Ba2ZnWO6 (space group I4/mmm), on the lattice of Sr2ZnWO6 by HSE06 hybrid DFT -> calculated direct band gap 4.772 eV
rhombohedral RhPbCl6 (space group #166), on the lattice of BaRhCl6 by MS0 -> net spin moment 0.12 μB/atom
tetragonal Mn8Co (space group #139), on the lattice of CoNi8 by GGA-PBEsol -> average nearest-neighbor distance 2.425 Å, average distance from the Mn site to its 12 nearest neighbors 2.451 Å
tetragonal CdZnZrY (space group #139) by HSE06 hybrid DFT -> speed of sound (longitudinal, polycrystalline) 4.353 km/s, polycrystalline transverse sound velocity 2.305 km/s, elastic Debye temperature θD 272.6 K
tetragonal AlRhPd2 (space group #123) by r²SCAN-L -> ΔHf -0.47 eV per atom
NaKInGaF6 (space group F-43m) by GGA-PBEsol (remark: doubtful: two programs disagree under PBEsol) -> direction-averaged hole mass mh (harmonic mean) 1.376 m_e
rhombohedral Zn4HgSe2Te3 (space group #160), +2.4% uniaxial strain along [11-20] by HSE06 hybrid DFT -> calculated direct band gap 0.595 eV
Sr4Sb2O (space group I4mm) by r2SCAN meta-GGA (remark: without LO-TO splitting) -> highest phonon wavenumber at q = 0 (without LO–TO splitting) 296 cm-1
tetragonal Ni4CaGeP2 (space group #123) by HSE06 hybrid DFT -> calculated band gap Eg 0.00 eV
orthorhombic GeSi2 (space group #74) by r2SCAN meta-GGA -> lowest ω_opt(Γ) (< 0 if imaginary) 109.9 cm-1, average κL at 300 K 59.07 W/(m·K), orientation-averaged phonon thermal conductivity at 300 K for isotopically pure material 66.82 W/(m·K)
rhombohedral Nb3Zr3N4 (space group #155) by PET-OMAD-S (machine-learned potential) (remark: without LO-TO splitting) -> highest phonon wavenumber at q = 0 (without LO–TO splitting) 611 cm-1
orthorhombic ZnIr2Cr (space group #65) by MACE-MPA-0 (machine-learned potential) -> maximum phonon frequency at Γ (simulation cell) 280.0 cm-1
tetragonal scheelite bismuth vanadium tetraoxide (space group #88), -1% biaxial strain in the (001) plane by MACE-MPA-0 (machine-learned potential) -> cell volume per atom 13.0 Å³ per atom; vs expt.: unstrained BiVO4 (Pbcn): volume 13.51 Å³/atom (diffraction)
rhombohedral Mg3BeS3Se (space group #160) by GGA-PBEsol -> cell volume per atom 21.2 Å³ per atom
orthorhombic Zn7CdSe2Te6 (space group #25), -1.6% biaxial strain in the (010) plane by r2SCAN meta-GGA (remark: without LO-TO splitting) -> highest phonon wavenumber at q = 0 (without LO–TO splitting) 209 cm-1
orthorhombic Cu2Na4PSb (space group #38) by PET-OMat-S (machine-learned potential) -> ΔHf -0.33 eV per atom
Ca6SSe5 (space group C2/m) by DFT-LDA -> cell volume per atom 24.1 Å³ per atom
BaCdOPo (space group P63mc) by PET-MAD-S 1.6 (machine-learned potential) -> cell volume per atom 29.0 Å³ per atom
monoclinic AgBrCl (space group #11) by HSE06+D3(BJ) -> DOS near EF (about ±0.2 eV) 0.549 states/eV per atom
rock salt zinc monoxide (space group #225), +1% uniaxial strain along [001], other dimensions held by r2SCAN meta-GGA -> lowest ω_opt(Γ) (< 0 if imaginary) 206.5 cm-1
hexagonal ZnLuAg (space group #189) by GGA-PBEsol (remark: doubtful) -> DOS near EF (about ±0.2 eV) 0.591 states/eV per atom
YScAu2Ge2 (space group P3m1), -0.8% biaxial strain in the (0001) plane by r2SCAN meta-GGA -> strain energy per atom 1.999 meV per atom, mean in-plane stress σ∥ (positive = tensile) -2.029 GPa
monoclinic MgGeP2O8 (space group #12), +2% uniaxial strain along [001], other dimensions held by DFT-LDA -> calculated direct band gap 3.604 eV
trigonal Mo3S2Se2Te2 (space group #156) by TM (remark: doubtful: it includes the strain energy of another functional's geometry) -> ΔHf -0.45 eV per atom
rhombohedral In3Se2SF3 (space group #155) by GGA-PBEsol -> ΔHf -1.24 eV per atom
tetragonal Ga2Cd3MgCa6 (space group #107) by HSE06 hybrid DFT -> DOS near EF (about ±0.4 eV) 0.490 states/eV per atom
cubic PbRhTiLi (space group #216), -0.5% uniaxial strain along [001] by GGA-PBEsol -> strain energy per atom 0.106 meV per atom, uniaxial stress σ (positive in tension) -0.434 GPa
trigonal InCdRbCl6 (space group #149) by GGA-PBEsol -> ΔHf -1.39 eV per atom
K3InBr4 (space group I4/mmm) by PET-OMat-S (machine-learned potential) -> ΔHf -1.61 eV per atom
tetragonal AlKSiO4 (space group #82) by r²SCAN+D4 -> lowest ω_opt(Γ) (< 0 if imaginary) 79.91 cm-1, one-third of the trace of the high-frequency dielectric tensor 2.268, long-wavelength index of refraction (isotropic average) 1.506, birefringence (ne − no) -0.004; vs expt.: AlKSiO4 (kaliophilite): refractive index 1.532 (at 589 nm), size of the birefringence 0.005 (single crystal, at 589 nm)
LiHSe (space group Ama2) by RPA@r²SCAN -> ΔHf -0.74 eV per atom
trigonal SnTlScBr6 (space group #149) by r²SCAN+rVV10 -> direction-averaged hole mass mh (harmonic mean) 2.049 m_e